Calculated properties

1. Au₂CrO₂ [P-3m1], (0001) plane strained biaxially by +1%: DFT (r2SCAN) (remark: doubtful) near-Fermi-level density of states (DOS, window half-width ≈ 0.2 eV) 0.354 states/eV per atom
2. CoGe₂ [Cmce], (001) plane strained biaxially by +0.75%: DFT (r2SCAN) lattice constant a 10.87 Å, b 5.645 Å, unit cell dimension c 5.578 Å, mass per unit volume 7.924 g/cm^3, average nearest-neighbor distance 2.453 Å, smallest first-neighbour distance of germanium 2.450 Å [expt.: unstrained CoGe2 (face-centered orthorhombic): density 7.5 g/cm³]
3. MgK2ZnH5F [I4mm]: DFT (r2SCAN) m_h* (harmonic average over directions) 0.536 m0, highest zone-center phonon frequency of the computed cell 1413 cm⁻¹
4. RbAgZnO₂ [I4mm]: BLYP enthalpy of formation -0.9 eV atom⁻¹
5. Ga [R-3m], under 3 GPa: DFT (r2SCAN) computed VBM–CBM gap 0.0 eV [expt.: Ga (Cmce) at ambient pressure: band gap 0 eV (a metal, no gap)]
6. CaPdAu₄ [F-43m]: rSCAN (remark: doubtful: it includes the strain energy of another functional's geometry) enthalpy of formation -0.4 eV atom⁻¹
7. AlIn3N4 [P-43m]: DFT (r2SCAN) highest zone-center phonon frequency of the computed cell 647.7 cm⁻¹, ΔH_mix relative to AlN (F-43m) and InN (F-43m) 38.42 meV/atom
8. PbMg₃TeSSe₂ [Cm]: DFT (r2SCAN) static relative permittivity 9
9. Al2Ga2TiO8 [C2/m]: DFT (r2SCAN) (remark: doubtful) m_h* (harmonic average over directions) 3.560 m0
10. AuScS₂ [R-3m]: DFT (r2SCAN) mass per unit volume 5.573 g/cm^3, average nearest-neighbor distance 2.360 Å, lattice constant a 3.797 Å, unit cell dimension c 21.91 Å, average Sc-site bond length (6 nearest neighbors) 2.583 Å
11. Cd₂Hg₃SSe₄ [R3m]: Stillinger-Weber (force field) polycrystalline shear modulus in the Voigt-Reuss-Hill approximation 24.61 GPa, VRH Young's modulus 64.15 GPa, elastic constant C11 89.69 GPa, elastic constant C12 37.32 GPa, elastic constant C13 35.15 GPa, elastic constant C33 93.78 GPa
12. ZnCN₂ [I-42d]: hybrid DFT (HSE06) lowest q = 0 optical phonon frequency ν_opt (minus sign if imaginary) 59.46 cm⁻¹